Simulation summary

ordered Mn₃In₀.₅Ga₀.₅C (P4/mmm, #123) by PBE -> a-axis lattice constant 3.855 Å, cell length c 7.852 Å, theoretical density 7.660 g/cm³, mean NN distance 2.088 Å
Ge₂BiSbTe₅ (R3m, #160), (0001)-plane biaxial strain: -1.5% by rev-vdW-DF2 -> a-axis lattice constant 4.196 Å, cell length c 54.31 Å, theoretical density 6.700 g/cm³, mean NN distance 2.957 Å, shortest Ge–X distance (X in the first shell) 2.819 Å, d_max from Ge to its first coordination shell 2.828 Å
Co₇Rh₃ (P3m1, #156), (0001)-plane biaxial strain: +1% by PBEsol -> a-axis lattice constant 2.590 Å, cell length c 20.11 Å, theoretical density 10.25 g/cm³, mean NN distance 2.471 Å, shortest Rh–X distance (X in the first shell) 2.542 Å, d_max from Rh to its first coordination shell 2.701 Å
NbZr₂TiSi₄ (Pmmm, #47), (001)-plane biaxial strain: -2.4% by PBEsol -> a-axis lattice constant 3.630 Å, b 4.460 Å, cell length c 7.784 Å, theoretical density 5.740 g/cm³, mean NN distance 2.627 Å, shortest Si–X distance (X in the first shell) 2.578 Å
MgNaAs (P4/nmm, #129), at 0.5 GPa by PBEsol -> a-axis lattice constant 4.356 Å, cell length c 7.086 Å, theoretical density 3.018 g/cm³, mean NN distance 2.764 Å, shortest Na–X distance (X in the first shell) 2.941 Å, d_max from Na to its first coordination shell 3.620 Å; vs experiment: MgNaAs (P4/nmm) at ambient pressure: a = 4.422 Å
AgGaOTe (R3m), at 2 GPa by LDA -> a-axis lattice constant 3.083 Å, cell length c 24.97 Å, theoretical density 7.786 g/cm³, mean NN distance 2.490 Å, shortest Ag–X distance (X in the first shell) 3.083 Å, d_max from Ag to its first coordination shell 3.166 Å
Al₂NCl (P3m1, #156), at 4 GPa by rVV10 -> a-axis lattice constant 3.132 Å, cell length c 31.20 Å, theoretical density 2.592 g/cm³, mean NN distance 2.164 Å, shortest Cl–X distance (X in the first shell) 2.506 Å, d_max from Cl to its first coordination shell 2.537 Å
Ti₃TaSi₄ (Pmmm, #47), (100)-plane biaxial strain: +0.5% by PBE -> a-axis lattice constant 3.578 Å, b 4.425 Å, cell length c 7.606 Å, theoretical density 6.024 g/cm³, mean NN distance 2.604 Å, shortest Ti–X distance (X in the first shell) 2.586 Å
ordered In₀.₅Ga₀.₂₅Al₀.₂₅N (Pm, #6) by PBEsol -> a-axis lattice constant 5.409 Å, b 3.314 Å, cell length c 5.797 Å, theoretical density 6.112 g/cm³, mean NN distance 1.972 Å, angle between the a and c axes of the conventional cell 90.06 degrees
VPdNaF₆ (P31c, #159) by PBE+U -> a-axis lattice constant 5.522 Å, cell length c 9.086 Å
Sn2PO4Cl (Ama2), +0.8% biaxial strain in the (001) plane by PBEsol -> a-axis lattice constant 13.18 Å, b 8.963 Å, cell length c 4.730 Å, theoretical density 4.372 g/cm³, mean NN distance 1.888 Å, shortest O–X distance (X in the first shell) 1.539 Å; vs experiment: Sn2PO4Cl (Ama2): a = 13.52, b = 8.673, c = 4.74 Å (diffraction, on the paper's own axes)
beta-Ga2O3 (C2/m), +1% biaxial strain in the (100) plane by PBEsol -> a-axis lattice constant 12.15 Å, b 3.081 Å, cell length c 5.872 Å, theoretical density 5.841 g/cm³, mean NN distance 1.870 Å, shortest Ga–X distance (X in the first shell) 1.844 Å; vs experiment: Ga2O3 (C2/m): a = 4.982, c = 13.433 Å (298 K, on the paper's own axes); unstrained Ga2O3 (β, C2/m): density 5.88 g/cm³ (X-ray density)
W2Sn2S3Se5 (P3m1) by PBE+D3(BJ) -> a-axis lattice constant 3.429 Å, cell length c 24.88 Å, theoretical density 7.184 g/cm³, mean NN distance 2.590 Å, shortest W–X distance (X in the first shell) 2.476 Å, d_max from W to its first coordination shell 2.567 Å
ordered Pt₂Ge₀.₂₅Si₀.₇₅ (P2/m, #10), (001)-plane biaxial strain: +1% by PBEsol -> a-axis lattice constant 4.143 Å, b 5.628 Å, cell length c 8.120 Å, theoretical density 15.11 g/cm³, mean NN distance 2.454 Å, shortest Si–X distance (X in the first shell) 2.431 Å
VZrSr₂O₆ (P4/mmm, #123), (001)-plane biaxial strain: +3% by PBE -> a-axis lattice constant 5.840 Å, cell length c 3.991 Å, theoretical density 5.044 g/cm³, mean NN distance 2.167 Å, shortest Sr–X distance (X in the first shell) 2.872 Å, d_max from Sr to its first coordination shell 2.920 Å
Si3C2Sn (P3m1), -1.2% biaxial strain in the (0001) plane by PBE -> a-axis lattice constant 3.470 Å, cell length c 9.062 Å, theoretical density 3.989 g/cm³, mean NN distance 1.987 Å, shortest Sn–X distance (X in the first shell) 2.188 Å, d_max from Sn to its first coordination shell 2.188 Å
YRu3Al2 (P6/mmm) by PBEsol -> a-axis lattice constant 5.418 Å, cell length c 3.917 Å, theoretical density 7.439 g/cm³, mean NN distance 2.610 Å
GaAgK₂Cl₆ (Fm3̄m, #225) by PBEsol -> a-axis lattice constant 9.980 Å, theoretical density 3.131 g/cm³, mean NN distance 2.631 Å, shortest Cl–X distance (X in the first shell) 2.376 Å, d_max from Cl to its first coordination shell 2.614 Å
niobium(IV) chloride (NbCl₄) (C2/m, #12), at 1 GPa by PBE+D3(BJ) -> a-axis lattice constant 11.45 Å, b 6.756 Å, cell length c 8.048 Å, theoretical density 3.371 g/cm³, mean NN distance 2.371 Å, shortest Cl–X distance (X in the first shell) 2.304 Å; vs experiment: NbCl4 (C2/m): b = 6.838 Å (powder X-ray diffraction, on the paper's own axes); NbCl4 (monoclinic, C2/m) at ambient pressure: density 3.2 g/cm³ (298 K)
Ba2SbNbO6 (Amm2), at 7.5 GPa by r²SCAN -> a-axis lattice constant 8.239 Å, b 5.866 Å, cell length c 5.869 Å, theoretical density 6.853 g/cm³, mean NN distance 2.167 Å, ⟨d⟩ from the Sb site to its 6 NNs 2.111 Å
NiCaRb₂F₆ (R3̄m, #166) by PBE+U -> a-axis lattice constant 6.194 Å, cell length c 30.94 Å
Zr5Ge3 (P63/mcm), +3% uniaxial strain along [0001] by PBEsol -> a-axis lattice constant 7.980 Å, cell length c 5.718 Å, theoretical density 7.098 g/cm³, mean NN distance 2.761 Å, shortest Ge–X distance (X in the first shell) 2.731 Å, d_max from Ge to its first coordination shell 3.363 Å; vs experiment: unstrained Zr5Ge3 (D8_8, P63/mcm): a = 8.01 Å; unstrained Zr5Ge3 (Mn5Si3 type, P63/mcm): density 7.29 g/cm³ (x-ray density)
Bi₂In₂Ni₃ (C2/m, #12), (100)-plane biaxial strain: +4.5% by r²SCAN -> a-axis lattice constant 12.47 Å, b 4.319 Å, cell length c 5.718 Å, theoretical density 9.602 g/cm³, mean NN distance 2.616 Å, shortest Bi–X distance (X in the first shell) 2.637 Å
NiPtFeMn (Pmm2, #25), (001)-plane biaxial strain: -1% by PBE -> a-axis lattice constant 2.701 Å, b 3.549 Å, cell length c 5.449 Å, theoretical density 11.59 g/cm³, mean NN distance 2.591 Å, shortest Mn–X distance (X in the first shell) 2.603 Å